DFT results

According to RS-DDH, C2H4O2SSe (Pc) (6 GPa) has a calculated VBM–CBM gap of 4.84 eV.
According to r2SCAN+rVV10, C2H2N2S (Pnma) has a cell volume per atom of 13.8 A^3/atom.
At the PBEsol level, MgAt2 (I-42d) shows an E_f of -0.94 eV per atom.
According to r²SCAN, YRh2P2 (P4/nmm) has a cell volume per atom of 15.9 A^3/atom.
At the PBEsol level, ZrTaV4 (I-4m2) shows a cell volume per atom of 15.2 A^3/atom.
According to HSE06+D3, CB4Cl6O (R3m) (+3% shear, axes [11-20] and [0001]) has a calculated minimum direct energy gap of 5.464 eV, an energy relative to the unstrained structure of 0.152 meV per atom and a τ of 0.070 GPa.
According to r2SCAN+D3(BJ), C8H6N2O2Se4 (P-1) (at 1.5 GPa) has a m_h* (harmonic average over directions) of 0.337 m_0.
At the r²SCAN level, PuGe3 (Pm-3m) (remark: not the ground state) shows a magnetic moment of 0.00 μB per atom.
At the PBEsol level, LaOs2Zn2C (P4/mmm) shows an E_f of -0.16 eV per atom.
According to r²SCAN, Ge6Si3C (R3m) has a lattice parameter a of 3.827 angstrom, a unit-cell edge length c of 46.88 angstrom, a D_calc of 4.459 g/cm³, an average nearest-neighbor distance of 2.282 angstrom, a min. C–1NN distance of 1.989 angstrom and a longest C bond length in the first coordination shell of 1.989 angstrom.
At the SCAN level, γ-Cu3Sn (Fm-3m) shows an E_f of 0.07 eV per atom. Experiment gives Cu3Sn (ε) a formation enthalpy of -33 kJ/mol (298 K).
According to PBEsol, perovskite YScO3 has a strong-absorption onset (α = 10 μm⁻¹) of 4.863 eV, a reflectance at 589 nm of 15.15 %, a refractive index n (λ = 589 nm) of 2.275, an optical constant k at λ = 589 nm of 0.000 and a refractive index n (λ = 193 nm) of 2.586.
At the HSE06 level, Co4Ga (I4/m) (-2.4% biaxial strain in the (001) plane) shows a calculated VBM–CBM gap of 0.00 eV.
According to r²SCAN, Ba2ScBiSn2O9 (Cmmm) has a strong-absorption onset (α = 10 μm⁻¹) of 3.294 eV, a reflectance at 589 nm of 17.06 %, a refractive index n (λ = 589 nm) of 2.407, an optical constant k at λ = 589 nm of 0.000, a refractive index n (λ = 193 nm) of 1.965 and an optical constant k at λ = 193 nm of 0.679.
According to non-SCC DFTB (tight binding), moganite (SiO2) (C2/c) has a cell volume per atom of 12.5 A^3/atom. When it is measured, the volume is 12.67 Å³/atom (298 K, diffraction).
According to HSE06, HgZnSe2 (Cm) (Pm order with 50% unlike pairs) has a D_calc of 6.707 g/cm³ and an average nearest-neighbor distance of 2.522 angstrom.
According to r²SCAN, α-V2O5 (+2.25% shear, axes [010] and [001]) has an average nearest-neighbor distance of 1.697 angstrom, a min. V–1NN distance of 1.590 angstrom and a longest V bond length in the first coordination shell of 2.036 angstrom.
According to r²SCAN, In4SiO8 (C2/m) (16 GPa) has a calculated minimum direct energy gap of 2.335 eV.
At the r2SCAN+D3(BJ) level, BiAs7S12 (Pm) shows a D_calc of 4.147 g/cm³, an average nearest-neighbor distance of 2.315 angstrom, a lattice parameter a of 11.00 angstrom, a lattice constant b of 3.586 angstrom, a unit-cell edge length c of 11.35 angstrom and a lattice parameter β (conventional cell) of 90.85 °.
According to MACE-MPA-0 (machine-learned potential), Pb3Si3C8 (R3m) (remark: doubtful: it relaxed to a cell whose proportions differ from the given one's by over 8%) has a Voigt–Reuss–Hill shear modulus of 31.99 GPa, a Young's modulus (Voigt–Reuss–Hill average) of 89.28 GPa, a C11 of 193.7 GPa, a C12 of 126.4 GPa, a C13 of 103.2 GPa and a C33 of 227.7 GPa.
At the PET-OMat-S (machine-learned potential) level, Hf5ScRh4 (P4/mmm) (remark: without LO-TO splitting) shows an ω_max(Γ) of 195 cm⁻¹.
According to r²SCAN, BaSr2CaMg4Co4Cd8 (I4/mmm) has an E_f of 0.06 eV per atom.
According to PET-OMAD-S+D3(BJ) (machine-learned potential), Na3InCl6 (R-3) has a Voigt–Reuss–Hill shear modulus of 10.55 GPa, a Young's modulus (Voigt–Reuss–Hill average) of 27.90 GPa, a C11 of 37.73 GPa, a C12 of 18.49 GPa, a C13 of 20.82 GPa and a C33 of 40.30 GPa.
At the LDA level, W2TiMoS8 (Pmm2) (remark: doubtful: it includes the strain energy of another functional's geometry) shows an E_f of -1.17 eV per atom.